Simulation summary

We ran PET-OMAD-S (machine-learned potential) on LiCo₂GaO₄ (lithium cobalt gallium oxide) (C2/m) (P = 4 GPa) and found that its mean atomic volume is 9.3 Å3/atom.
Experimentally, Ge (Fd-3m) has a volume of 22.64 Å³/atom (298 K, diffraction). We ran PBEsol on Ge and found that its mean atomic volume is 22.9 Å3/atom.
When AgInO₆P₂ (C2) is calculated with PBE+D3(BJ), the mean atomic volume is 13.1 Å3/atom.
Experiment gives Br3CsPb (Pnma) a volume of 39.66 Å³/atom (293 K, diffraction). When orthorhombic Br₃CsPb is calculated with PET-OMAD-S (machine-learned potential), the mean atomic volume is 36.6 Å3/atom.
When F₂H₂InLi (R3m) (P = 4 GPa) is calculated with PBEsol, the mean atomic volume is 10.2 Å3/atom.
As measured, MgMn2O4 (I41/amd) has a volume of 10.88 Å³/atom (diffraction). We ran PBE+U on MgMn2O4 (Fddd) and found that its mean atomic volume is 11.3 Å3/atom.
In the lab, unstrained MnPtSn (F-43m) shows a volume of 20.48 Å³/atom (diffraction). We ran PBEsol on half-Heusler MnPtSn (F-43m) (+1% biaxial strain in the (111) plane) and found that its mean atomic volume is 19.2 Å3/atom.
We ran PBE on PrCu₅Fe₄Ge₄ (praseodymium copper iron germanide) (I4/mcm) and found that its mean atomic volume is 14.3 Å3/atom.